Simulation summary

| Formula | Symmetry | Case | Method | Remark | Result | experiment |
|---|---|---|---|---|---|---|
| 2H-WSSe | - | Cl atom occupying a S lattice site, 1 out of 8 | HSE06 | doubtful | calculated widest band gap in the vicinity of the Fermi level 0.685 eV; net spin magnetization integrated over the cell 1 μ_B | WSSe (P3m1): optical gap = 1.84 eV (film, 1 layer, photoluminescence band centre) |
| Ga3PAsSb | P3m1 | (11-20) surface plane, 6.1 Å thick film | PBE | - | VBM depth below vacuum 4.89 eV | - |
| germanium (Ge) | P4_32_12 | (0 0 1) surface plane, slab thickness 3.6 Å, H-passivated | LDA | doubtful: the cells may differ in a second way, such as a distortion that only some of them made, so their differences needn't come from the stated change | electron affinity (EA) 2.67 eV | - |
| Cu2Co | I4/mmm | - | MACE-MPA-0 (machine-learned potential) | - | lowest Γ-point phonon frequency excluding acoustic modes (imaginary reported as negative) 137.3 cm^-1 | - |
| GeBi4Te7 | P-3m1 | neutral vacancy on the Te sublattice (site 4 of 4), 36-atom simulation cell, with respect to the elemental phases | rVV10 | doubtful | ΔEf 1.96 eV | - |
| AlGaIn3P4As | Cm | - | r²SCAN | - | formation energy per atom -0.45 eV/atom | - |
| CaLaCd2 | Fm-3m | - | PBEsol | - | density of electronic states g(E) within roughly 0.4 eV on either side of the Fermi level 0.708 states/eV per atom | - |
| YScTa2O8 | P2 | neutral Sc interstitial, 24-atom cell | PBEsol | - | largest host-atom relaxation distance 0.203 Å | - |